DFT results

When Ge3Si3N8 (Cc) is calculated with PBEsol, the V/N is 11.5 Å^3/atom.
We ran PBEsol on Al₂GaP₂As (Imm2, orthorhombic) and found that its V/N is 21.1 Å^3/atom.
We ran PBE on K2HgSnBr6 (P4/mmm) and found that its V/N is 37.6 Å^3/atom.
We ran PET-OMAD-S (machine-learned potential) on ZrCd₂ (I4/mmm, tetragonal) ((001) biaxial strain, ε = +1.5%) and found that its V/N is 20.5 Å^3/atom.
We ran PBEsol on ScMn6Sn6 (P6/mmm) (spins alternating (0001) planes) and found that its V/N is 16.7 Å^3/atom.
When TaSi6C7 (R3m) is calculated with PET-OMat-S (machine-learned potential), the V/N is 11.0 Å^3/atom.
When Cd₂AsI (R3̄m, rhombohedral) ((101̄0) biaxial strain, ε = +2%) is calculated with PBEsol, the V/N is 26.6 Å^3/atom.
We ran SevenNet-0 (machine-learned potential) on potassium hexafluorostannate (P3̄m1, trigonal) and found that its V/N is 16.5 Å^3/atom.
We ran LDA on KLaTi₂O₆ (P4/mmm, tetragonal) ((100) biaxial strain, ε = +3%) and found that its V/N is 12.0 Å^3/atom.
Measurements on Be4TeO7 (F-43m) find a volume of 9.06 Å³/atom (diffraction). When Be₄TeO₇ (F4̄3m, cubic) is calculated with PET-OMat-S (machine-learned potential), the V/N is 9.4 Å^3/atom.
When ordered Hf₀.₅Ti₀.₅O₂ (I4̄m2, tetragonal) ((110) biaxial strain, ε = +1%) is calculated with RPBE, the V/N is 13.4 Å^3/atom.
When SnGe (P63/mmc) is calculated with GFN1-xTB (tight binding), the V/N is 21.3 Å^3/atom.
Measurements on MgAg (Pm-3m) find a volume of 18.00 Å³/atom (diffraction). We ran PET-OMAD-S (machine-learned potential) on MgAg (Pm3̄m, cubic) and found that its V/N is 17.7 Å^3/atom.
As measured, unstrained SrTiO3 (Pm-3m) has a volume of 11.91 Å³/atom (diffraction). We ran rev-vdW-DF2 on tausonite (strontium titanate) (uniaxially strained by +0.5% along [111]) and found that its V/N is 12.1 Å^3/atom.
When SnGeSi₄O₁₂ (C2, monoclinic) is calculated with PET-OMat-S (machine-learned potential), the V/N is 14.2 Å^3/atom.
We ran PBEsol on Cd4SeS3 (Pm-3m) and found that its V/N is 20.2 Å^3/atom.
We ran PET-OMAD-S (machine-learned potential) on ScBN₂ (R3, rhombohedral) and found that its V/N is 11.6 Å^3/atom.
In the lab, KO4Cl (F-43m) at ambient pressure shows a volume of 17.37 Å³/atom (diffraction). When KO₄Cl (F4̄3m, cubic) (4.5 GPa) is calculated with PBE, the V/N is 15.6 Å^3/atom.
We ran LDA on Nb₂Cr₂CN (P4mm, tetragonal) and found that its V/N is 11.0 Å^3/atom.
We ran PBEsol on TiWMoAl (F4̄3m, cubic) and found that its V/N is 15.3 Å^3/atom.
In experiments on ZnTe (F-43m), the volume is 28.22 Å³/atom (diffraction). When zinc telluride (P6₃mc, hexagonal) is calculated with LDA, the V/N is 28.0 Å^3/atom.
We ran MACE-MPA-0 (machine-learned potential) on Ti₃Ni₃GeSi₂ (P6̄2m, hexagonal) and found that its V/N is 13.5 Å^3/atom.
When ZrMoCoSi₂ (I4̄m2, tetragonal) is calculated with PBEsol, the V/N is 14.9 Å^3/atom.
When Fe7Ir (P-6m2) (at 4 GPa) is calculated with PET-OMAD-S (machine-learned potential), the V/N is 10.3 Å^3/atom.
When YSc4N5 (C2/m) (-2% biaxial strain in the (001) plane) is calculated with LDA, the V/N is 11.2 Å^3/atom.
When TiSi₂O₆ (C2, monoclinic) ((001) biaxial strain, ε = +0.75%) is calculated with PBE, the V/N is 15.6 Å^3/atom.
We ran PET-MAD-S 1.6 (machine-learned potential) on NaYF4 (R-3m) (+1.5% uniaxial strain along [0001]) and found that its V/N is 14.0 Å^3/atom.
We ran PBEsol on BaZn2PAs (P3m1) and found that its V/N is 22.4 Å^3/atom.
We ran GFN1-xTB (tight binding) on ordered Ga₀.₇₅Al₀.₂₅P₀.₅As₀.₅ (Pm, monoclinic) ((001) biaxial strain, ε = +1.6%) and found that its V/N is 23.2 Å^3/atom.
When ordered W₀.₅Mo₀.₅GeSi (C2/m, monoclinic) ((010) biaxial strain, ε = -0.75%) is calculated with PET-OMAD-S (machine-learned potential), the V/N is 13.9 Å^3/atom.
When MoRe (Pm3̄m, cubic) (16 GPa) is calculated with PBE, the V/N is 14.7 Å^3/atom.
Experimentally, unstrained WO3 (P21/c) has a volume of 13.22 Å³/atom (diffraction). We ran WC on tungsten trioxide (Pm3̄m, cubic) (uniaxially strained by -1.6% along [001]) and found that its V/N is 13.6 Å^3/atom.